Computed values

[PBE0@PBE] LiGaF4 in R-3m: computed energy band gap = 7.17 eV
[r²SCAN] NbMoS3Se in P3m1, under 1 GPa: computed energy band gap = 0.00 eV
[rSCAN] ordered Sc0.5Al0.5N in P3m1: computed energy band gap = 3.49 eV
[GGA-PBEsol] brookite (titanium(IV) oxide): computed energy band gap = 2.34 eV [experiment: band gap = 3.2 eV (brookite)]
[r²SCAN] Ruddlesden-Popper Ba2PbO4 in I4/mmm: computed energy band gap = 1.52 eV [experiment: band gap = 1.7 eV (tetragonal, powder)]
[LDA] YAl3N4 in Pm-3m: computed energy band gap = 1.25 eV
[GW (G0W0 from PBEsol)] InGaP2 in P3m1: computed energy band gap = 1.35 eV [experiment: InGaP2 (phase not stated): band gap = 1.83 eV (p-type layer in tandem cell)]
[r²SCAN] ordered Sn0.5Ge0.125Si0.375 in R3m, (0001) biaxial strain, ε_∥ = +1%, ε_⊥ = 0: computed energy band gap = 0.00 eV
[GGA-PBEsol] Pb2Mg2SeTe3 in Pmmm: computed energy band gap = 0.00 eV
[LDA] Rb2PdC2 in P-3m1, with the lattice vectors of K2PdC2: computed energy band gap = 1.66 eV
[r²SCAN] PrZn5 in P6/mmm: computed energy band gap = 0.00 eV
[HSE06@PBE] InGaAlP3 in P3m1, biaxially strained by +0.75% in the (11-20) plane: computed energy band gap = 1.92 eV
[r²SCAN] Ru2IrNi in P2/m, under 5 GPa: computed energy band gap = 0.00 eV
[HSE06@PBE] MgZn2Te3 in P3m1, biaxially strained by -0.8% in the (11-20) plane: computed energy band gap = 2.12 eV
[r²SCAN] Nb2WVO8 in Cmm2: computed energy band gap = 0.00 eV
[WC] YScGaN3 in Imm2: computed energy band gap = 0.84 eV
[HSE06] W3MoSe4Te4 in Pmm2: computed energy band gap = 1.15 eV
[RPBE] aluminum(III) oxide in Pbcn: computed energy band gap = 5.71 eV [experiment: Al2O3 (phase not stated): band gap = 8.8 eV (approximate)]
[LDA] AuAg9In2 in Cmmm, at 6 GPa: computed energy band gap = 0.00 eV
[GW (G0W0 from PBE)] ordered Sn0.25Ge0.75Se in Pm, -3.6% strain applied along the [010] axis: computed energy band gap = 0.70 eV
[GGA-PBE] Ba2PbSn3O9 in P4/mmm, at 2.5 GPa: computed energy band gap = 0.86 eV
[optB88-vdW] SnMo3Te8 in Pm: computed energy band gap = 0.00 eV
[SCAN] Hg7SeSTe5 in Cm, -0.75% biaxial strain in the (001) plane: computed energy band gap = 0.00 eV
[r²SCAN] PtSi5C5Sn in P3m1, +2.4% strain applied along the [1-100] axis: computed energy band gap = 0.00 eV